Computed values

Task: estimate the GW (G0W0@r2SCAN) result for phosphorus incorporated on the oxygen sublattice (site 2 of 2) in Sr$_5$CaO$_6$ (C2/m, monoclinic) (site fraction 1/24) (remark: doubtful).
Answer: theoretical largest gap near E$_F$ 2.002 eV

Q: What does GGA-PBEsol give for S substituting for O (site 1 of 2) in Mg3WO6 (R-3) (8.33% S)?
A: The theoretical largest gap near E$_F$ is 2.461 eV and the theoretical energy of the lowest unoccupied state relative to the highest occupied state is 2.461 eV.

Task: estimate the HSE12s result for Ra2YOsO6 (I4/mmm) (remark: not the ground state; doubtful: a hybrid seldom loses a moment, so this one has probably kept a false state from its start).
Answer: theoretical largest gap near E$_F$ 2.117 eV, theoretical energy of the lowest unoccupied state relative to the highest occupied state 2.117 eV and maximum spin magnetic moment on a single atom 0.000 Bohr magnetons

Experimentally, In0.5Ga0.5As (alloy) has a band gap of 0.8 eV (polycrystal, 100 K, direct, n = 5e16 to 2.5e18 cm-3, photoconductivity).
Task: estimate the HSE06 result for germanium incorporated on the indium sublattice (site 1 of 2) in ordered In$_{0.5}$Ga$_{0.5}$As (I$\bar{4}$2m, tetragonal) (site fraction 1/8).
Answer: theoretical largest gap near E$_F$ 0.320 eV and theoretical energy of the lowest unoccupied state relative to the highest occupied state 0.000 eV

When undoped Cu2HgGeS4 (high-temperature orthorhombic, Pmn21) is measured, the band gap is 1.6 eV.
Q: What does HSE06 give for indium incorporated on the copper sublattice in stannite Cu$_2$HgGeS$_4$ (I$\bar{4}$2m, tetragonal) (site fraction 1/10)?
A: The theoretical largest gap near E$_F$ is 0.779 eV and the theoretical energy of the lowest unoccupied state relative to the highest occupied state is 0.000 eV.

Q: What does HSE06 give for silver incorporated on the zinc sublattice in ZnAl$_2$Se$_3$Te (P1, triclinic) (site fraction 1/5)?
A: The theoretical largest gap near E$_F$ is 2.193 eV, the theoretical energy of the lowest unoccupied state relative to the highest occupied state is 0.482 eV, the net spin magnetisation per cell is 1 Bohr magnetons and the maximum spin magnetic moment on a single atom is 0.336 Bohr magnetons.

Task: estimate the TPSS result for Mg$_2$GeSi$_2$O$_8$ (C2/m, monoclinic).
Answer: theoretical largest gap near E$_F$ 3.618 eV and theoretical energy of the lowest unoccupied state relative to the highest occupied state 3.618 eV

Task: estimate the HSE06 result for Au substituting for Zn (site 3 of 3) in ScZn3InO6 (R3m) (1 in 9).
Answer: theoretical largest gap near E$_F$ 1.696 eV, theoretical energy of the lowest unoccupied state relative to the highest occupied state 1.696 eV, net spin magnetisation per cell 1 Bohr magnetons and maximum spin magnetic moment on a single atom 0.497 Bohr magnetons

Task: estimate the GW (G0W0@r2SCAN) result for Ge2Si (Pmm2).
Answer: theoretical largest gap near E$_F$ 0.600 eV and theoretical energy of the lowest unoccupied state relative to the highest occupied state 0.600 eV

Q: What does GGA-PBEsol give for tin incorporated on the scandium sublattice (site 3 of 3) in Sc$_5$InN$_6$ (P2/m, monoclinic) (site fraction 1/10)?
A: The theoretical largest gap near E$_F$ is 0.847 eV and the theoretical energy of the lowest unoccupied state relative to the highest occupied state is 0.000 eV.

Q: What does HISS give for aluminum incorporated on the gallium sublattice in In$_5$GaTeSe$_5$ (P3m1, trigonal) (site fraction 1/4)?
A: The theoretical largest gap near E$_F$ is 1.223 eV and the theoretical energy of the lowest unoccupied state relative to the highest occupied state is 1.223 eV.

Q: What does HSE06 give for bismuth incorporated on the antimony sublattice (6-fold site) in LaSb$_5$O$_{12}$ (R$\bar{3}$m, rhombohedral) (site fraction 1/10)?
A: The theoretical largest gap near E$_F$ is 3.384 eV and the theoretical energy of the lowest unoccupied state relative to the highest occupied state is 3.384 eV.

Measurements on Cu2CdSnS4 (I-42m) find a band gap of 1.4 eV (tetragonal).
Q: What does HSE06 give for černýite (Cu$_2$CdSnS$_4$) (remark: doubtful)?
A: The theoretical largest gap near E$_F$ is 1.050 eV.

Task: estimate the M06-SX result for thallium incorporated on the indium sublattice (site 1 of 4) in ordered In$_{0.5}$Ga$_{0.5}$Se$_{0.875}$Te$_{0.125}$ (P1, triclinic) (site fraction 1/8).
Answer: theoretical largest gap near E$_F$ 0.723 eV and theoretical energy of the lowest unoccupied state relative to the highest occupied state 0.723 eV

Experimentally, undoped CaIn2O4 (Pnma) has a band gap of 3.2 eV (powder, approximate, RuO2-loaded photocatalyst).
Task: estimate the HSE06 result for a neutral calcium vacancy in CaIn$_2$O$_4$ (Cmcm, orthorhombic) (28 atoms/cell) (remark: doubtful).
Answer: theoretical largest gap near E$_F$ 1.352 eV

As measured, undoped InN (wurtzite, P63mc) has a band gap of 0.7 eV (298 K, approximate).
Q: What does M05-2X give for yttrium incorporated on the indium sublattice in InN (site fraction 1/24)?
A: The theoretical largest gap near E$_F$ is 3.974 eV and the theoretical energy of the lowest unoccupied state relative to the highest occupied state is 3.974 eV.

Q: What does r²SCAN give for Cd$_6$Zn$_{12}$Se$_6$AsTe$_{11}$ (Cm, monoclinic)?
A: The theoretical largest gap near E$_F$ is 1.102 eV and the theoretical energy of the lowest unoccupied state relative to the highest occupied state is 0.000 eV.

Task: estimate the HSE06 result for Ga3AlP2As2 (Cmm2).
Answer: theoretical largest gap near E$_F$ 1.917 eV and theoretical energy of the lowest unoccupied state relative to the highest occupied state 1.917 eV

Q: What does SCAN0 give for K$_2$CaCdSb$_2$ (P$\bar{4}$m2, tetragonal)?
A: The theoretical largest gap near E$_F$ is 2.223 eV and the theoretical energy of the lowest unoccupied state relative to the highest occupied state is 2.223 eV.

Task: estimate the HSE06 result for a neutral lithium vacancy in Na$_2$LiRhH$_6$ (P$\bar{3}$m1, trigonal) (60 atoms/cell).
Answer: theoretical largest gap near E$_F$ 3.812 eV and theoretical energy of the lowest unoccupied state relative to the highest occupied state 0.000 eV

Q: What does revPBE0 give for a neutral Pb vacancy (next to 6 Te) in Pb4CdSTe4 (C2/m) (30-atom cell) (remark: doubtful: the moment doesn't fit the electron count, so bands are partly filled on this k-mesh)?
A: The theoretical largest gap near E$_F$ is 1.114 eV, the theoretical energy of the lowest unoccupied state relative to the highest occupied state is 0.000 eV, the net spin magnetisation per cell is 1.5 Bohr magnetons and the maximum spin magnetic moment on a single atom is 0.162 Bohr magnetons.

In the lab, undoped Ge2SSe (alloy, Pnma) shows a band gap of 1.28 eV (optical absorption).
Q: What does HSE06 give for Cl substituting for S (site 1 of 3) in Ge2SSe (P3m1) (1 in 12)?
A: The theoretical largest gap near E$_F$ is 0.375 eV and the theoretical energy of the lowest unoccupied state relative to the highest occupied state is 0.000 eV.

Task: estimate the r²SCAN result for a neutral sodium-on-lithium antisite in ordered Na$_{0.5}$Li$_{0.5}$HS (C2, monoclinic) (24 atoms/cell).
Answer: theoretical largest gap near E$_F$ 3.801 eV and theoretical energy of the lowest unoccupied state relative to the highest occupied state 3.801 eV

Q: What does TASK give for a neutral cadmium-on-magnesium antisite (site 2 of 3) in Mg$_3$Cd$_3$S$_5$Se (Pm, monoclinic) (24 atoms/cell)?
A: The theoretical largest gap near E$_F$ is 3.099 eV and the theoretical energy of the lowest unoccupied state relative to the highest occupied state is 3.099 eV.

Q: What does DSH give for Pb substituting for Te (site 1 of 5) in Ga7Te10 (R32) (1 in 20) (remark: doubtful)?
A: The theoretical largest gap near E$_F$ is 0.809 eV and the theoretical energy of the lowest unoccupied state relative to the highest occupied state is 0.809 eV.

Q: What does PBE0 give for neutral oxygen at an interstitial site in KIBr$_6$ (P$\bar{1}$, triclinic) (24 atoms/cell)?
A: The theoretical largest gap near E$_F$ is 3.496 eV and the theoretical energy of the lowest unoccupied state relative to the highest occupied state is 3.496 eV.

Task: estimate the r²SCAN result for a neutral nickel-on-arsenic antisite in Rb$_2$NiAs$_2$ (Cmcm, orthorhombic) (30 atoms/cell).
Answer: theoretical largest gap near E$_F$ 0.218 eV

Q: What does r2SCANh give for a neutral aluminum vacancy (site 1 of 3) in In$_2$Ga$_2$Al$_3$N$_7$ (R3m, rhombohedral) (42 atoms/cell)?
A: The theoretical largest gap near E$_F$ is 0.446 eV, the theoretical energy of the lowest unoccupied state relative to the highest occupied state is 0.446 eV, the net spin magnetisation per cell is 3 Bohr magnetons and the maximum spin magnetic moment on a single atom is 0.608 Bohr magnetons.

Task: estimate the HSE06 result for neutral oxygen at an interstitial site in ordered Mg$_{0.4}$Zn$_{0.6}$S (I$\bar{4}$m2, tetragonal) (50 atoms/cell).
Answer: theoretical largest gap near E$_F$ 3.562 eV and theoretical energy of the lowest unoccupied state relative to the highest occupied state 3.562 eV

Q: What does HSE06 give for KLaTi$_2$O$_6$ (Imm2, orthorhombic)?
A: The theoretical largest gap near E$_F$ is 3.445 eV and the theoretical energy of the lowest unoccupied state relative to the highest occupied state is 3.445 eV.

In experiments on PtS (P42/mmc), the band gap is 0.64 eV (tetragonal, B17, polycrystal, thermal gap, p-type).
Q: What does ωB97X give for PtS (P4$_2$/mmc, tetragonal)?
A: The theoretical largest gap near E$_F$ is 6.181 eV and the theoretical energy of the lowest unoccupied state relative to the highest occupied state is 6.181 eV.

As measured, undoped Mg2SiO4 (forsterite, Pnma) has a band gap of 8.7 eV (300 K, normal-incidence specular reflectance).
Q: What does AK13 give for Mn substituting for Mg (site 1 of 3) in wadsleyite (Mg2SiO4) (Imma) (1 in 8)?
A: The theoretical largest gap near E$_F$ is 3.416 eV and the theoretical energy of the lowest unoccupied state relative to the highest occupied state is 3.416 eV.